First-principles data

SG4 predicts that CoPd2Se4 (space group C2/m, #12) has a cell volume per atom of 17.2 A^3/atom. PET-OMat-S (machine-learned potential) gives Mn4Co4Si3Ge (space group Pm, #6) a heat of formation of -0.41 eV atom⁻¹. DFT (PBEsol) predicts that neutral Au_i in Sr2PtAuN (space group P4/mmm, #123) (30-atom cell) has a mean density of states in a window of roughly ±0.4 eV centred on E_F of 0.423 states/eV per atom. HISS predicts that neutral H_i in Zr4C3Si (space group P63/mmc, #194) (64-atom cell) (remark: doubtful) has a mean density of states in a window of roughly ±0.4 eV centred on E_F of 0.169 states/eV per atom. HSE06 hybrid DFT gives Ga4Al3N7 (space group R3m, #160) a computed largest gap near E_F of 3.582 eV and a computed electronic gap between occupied and empty levels of 3.582 eV. PBEsol+DMFT gives hcp nickel a computed band gap of 0.00 eV. When Ni (Fm-3m) is measured, the band gap is 0 eV (a metal, no gap). MACE-MPA-0 (machine-learned potential) gives YSc5Ga2O2 (space group Amm2, #38) a modulus of rigidity (Hill average) of 57.23 GPa, a Hill Young's modulus E_H of 142.2 GPa, a highest phonon frequency at q = 0 for the cell used in the calculation of 339.3 1/cm, a ΔE_mix vs. Cmcm Y3GaO and Cmcm Sc3GaO of 20.03 meV/atom, a ν_VRH of 0.242 and a speed of sound (longitudinal, polycrystalline) of 6.066 km s⁻¹. MACE-MPA-0 (machine-learned potential) gives RbLiO (space group Pnma, #62) a cell volume per atom of 17.9 A^3/atom. Experimentally, it has a volume of 17.11 Å³/atom (diffraction). DFT (PBEsol) predicts that TiNb2SiGe5 (space group C2, #5) has a cell volume per atom of 15.5 A^3/atom. DFT (PBEsol) predicts that the (100) PdNiAu6 surface (space group I4/mmm, #139) (4.0 Å film) has a magnetic moment per atom of 0.10 μB per atom. r2SCAN meta-GGA gives the (100) surface of CsAsF4 (space group C2) (19.0 Å film) an ionisation energy of 7.09 eV. r²SCAN+D3(BJ) gives a two-dimensional (2D) nanosheet of ZnTe (zinc telluride) (space group R-3m, #166) (3 layers) a m_e* of 0.11 m₀. PBEsol+DMFT gives L12 titanium trialuminide a largest paramagnetic-state d-shell local moment at long times of 0.175 μB and a largest instantaneous d-electron local moment of 1.654 μB. PET-OMAD-S+D3(BJ) (machine-learned potential) predicts that Au_Al in D019 trititanium aluminide (1 in 6) has a substitutional energy of 0.15 eV. DFT (PBEsol) predicts that Pd_Ni (site 1 of 4) in NbNi9Si2 (space group P4/mmm, #123) (1 in 36) has a substitutional energy of 0.42 eV. DFT (PBEsol) predicts that the (10-10) surface of ScPd2Sn (space group P63/mmc) (3.9 Å film) has a mean density of states in a window of roughly ±0.2 eV centred on E_F of 0.602 states/eV per atom. r2SCAN meta-GGA gives Al_Mg in SrMg2Rh2 (space group I4/mmm, #139) (1 in 10) a substitutional energy of -1.31 eV. BEEF-vdW predicts that the (100) surface of Nb2MnSi2 (space group P4/mbm) (12.6 Å film) (remark: not the ground state) has a computed band gap of 0.00 eV. r²SCAN+SOC predicts that the (100) Ru3Rh surface (space group Imm2, #44) (8.1 Å film) has a work function Φ of 4.43 eV. DFT-LDA gives neutral V_Mo (site 2 of 2) in SrCaMo2O8 (space group I-4m2, #119) (36-atom cell) a total magnetic moment per cell of 6 μB and a maximum local spin moment of 1.413 μB. HSE06 hybrid DFT predicts that the (110) LaScAgGa surface (space group F-43m, #216) (10.1 Å film) has a computed band gap of 0.00 eV. optB88-vdW predicts that Y2Pd2Al (space group P4/mbm, #127) (remark: doubtful: it includes the strain energy of another functional's geometry) has a heat of formation of -0.89 eV atom⁻¹. PET-OMat-S (machine-learned potential) gives PtAu5 (space group Cmmm) a cell volume per atom of 17.5 A^3/atom. DFT (PBEsol) gives BaMgSeSO8 (space group R3, #146) a speed of sound (longitudinal, polycrystalline) of 4.763 km s⁻¹, a transverse elastic wave velocity in the polycrystal of 2.773 km s⁻¹ and a Debye characteristic temperature from elastic data of 388.5 K.